DFT results

Calculations on AgInSeS in I212121, #24 (+2% biaxial strain in the (010) plane) with HSE06@PBE yield a calculated direct gap Eg,dir of 1.033 eV. With HSE06@PBE, we obtain for Y3InN4 in Cmmm, #65 a calculated direct gap Eg,dir of 2.050 eV. Calculations on NaAuBr2 in R-3m with GW (G₀W₀@PBE) yield a calculated direct gap Eg,dir of 2.173 eV. Experimentally, BN (hexagonal (layered), P63/mmc) has a smallest direct gap of 6.42 eV (film, 300 K, photocurrent excitation spectroscopy). With HSE06@PBE, we obtain for zinc-blende boron nitride (at 1.5 GPa) a calculated direct gap Eg,dir of 10.57 eV. Calculations on TaVMoO8 in Cm, #8 (-3% biaxial strain in the (100) plane) with DFT (r2SCAN) yield a calculated direct gap Eg,dir of 2.011 eV. With mBJ, we obtain for CsInSeTe in Fmmm, #69 a calculated direct gap Eg,dir of 2.336 eV. Calculations on K2CdSe2O6 in R-3m, #166 with DFT-LDA yield a calculated direct gap Eg,dir of 4.149 eV. Calculations on Rb6ClBr5 in C2/m, #12 (+1% biaxial strain in the (100) plane, other dimensions held) with HSE06@PBE yield a calculated direct gap Eg,dir of 5.205 eV. Calculations on Li8S3O in Pm-3m, #221 with DFT (r2SCAN) yield a calculated direct gap Eg,dir of 3.576 eV. Calculations on PbSb2Te4 in R-3m, #166 with rev-vdW-DF2 yield a calculated direct gap Eg,dir of 0.161 eV. When unstrained CuSbS2 (Pnma) is measured, the smallest direct gap is 1.45 eV (powder, diffuse reflectance). With DFT (PBE), we obtain for chalcostibite CuSbS2 in Pnma (+1.6% biaxial strain in the (001) plane, other dimensions held) a calculated direct gap Eg,dir of 0.704 eV. Calculations on Sc4AlGaN6 in C2/m (+1.6% biaxial strain in the (001) plane) with DFT (PBEsol) yield a calculated direct gap Eg,dir of 1.445 eV. With hybrid DFT (HSE06), we obtain for sulvanite-type copper tantalum selenide a calculated direct gap Eg,dir of 2.850 eV. Calculations on n = 2 Ruddlesden–Popper Sr3Ti2O7 (-0.8% uniaxial strain along [110]) with DFT (PBE) yield a calculated direct gap Eg,dir of 2.182 eV. Calculations on an isolated sheet of CrMoO6 with hybrid DFT (HSE06) yield a calculated direct gap Eg,dir of 2.797 eV. Calculations on cubic perovskite lead zirconium oxide with B3LYP yield a calculated direct gap Eg,dir of 3.954 eV. With MS2, we obtain for PbGa2O4 in Ama2 a calculated direct gap Eg,dir of 3.596 eV. With GW (G₀W₀@LDA), we obtain for strontium zirconium oxide (SrZrO3) in P4mm, #99 (at 5 GPa) a calculated direct gap Eg,dir of 5.680 eV. With RPBE, we obtain for α-quartz-type gallium orthoarsenate (+2% biaxial strain in the (0001) plane) a calculated direct gap Eg,dir of 3.257 eV. Experimentally, unstrained SnO2 (tetragonal, P42/mnm) has a band gap of 3.6 eV. Calculations on anatase-type stannic oxide in I41/amd, #141 (-3% uniaxial strain along [110], other dimensions held) with DFT (PBEsol) yield a calculated direct gap Eg,dir of 2.046 eV. With HSE06@PBE, we obtain for PbZr3O4F6 in Fm-3m, #225 (at 8 GPa) a calculated direct gap Eg,dir of 4.875 eV. With DFT (PBEsol), we obtain for ScAlN2 in C2/m, #12 (+1.6% biaxial strain in the (010) plane) a calculated direct gap Eg,dir of 1.569 eV. As measured, LiCl (rock salt, Fm-3m) has a band gap of 9.4 eV (mostly low-temperature values). Calculations on lithium chloride (LiCl) in F-43m, #216 with vdW-DF yield a calculated direct gap Eg,dir of 6.015 eV. With DFT (r2SCAN), we obtain for Li2TaNbO6 in R3 (-4.5% uniaxial strain along [11-20]) a calculated direct gap Eg,dir of 3.841 eV. In experiments on Al0.5Ga1.5O3 (alloy, monoclinic beta, C2/m), the band gap is 5.15 eV (film, XPS energy loss onset). With HSE06@PBE, we obtain for AlGa3O6 in R3, #146 (+2% biaxial strain in the (0001) plane) a calculated direct gap Eg,dir of 4.338 eV. Calculations on SnGeO4 in Pnc2, #30 with PBE0@PBE yield a calculated direct gap Eg,dir of 3.431 eV. Calculations on Sc3InN4 in C2/m, #12 (+2% biaxial strain in the (001) plane, other dimensions held) with LDA (VWN) yield a calculated direct gap Eg,dir of 1.351 eV. With HSE06@PBE, we obtain for ZrGeO4 in Cmmm a calculated direct gap Eg,dir of 3.228 eV. Calculations on In2GaAl2P5 in Cm, #8 (-3% biaxial strain in the (010) plane) with HSE06@PBE yield a calculated direct gap Eg,dir of 2.348 eV. Calculations on InAl2As3 in P3m1, #156 with PW91 yield a calculated direct gap Eg,dir of 0.656 eV. With DFT (PBE), we obtain for CsPbBr3 in I4/mcm a calculated direct gap Eg,dir of 1.942 eV. Calculations on WAs2O7 in P21/c, #14 with HSE06@PBE yield a calculated direct gap Eg,dir of 4.219 eV.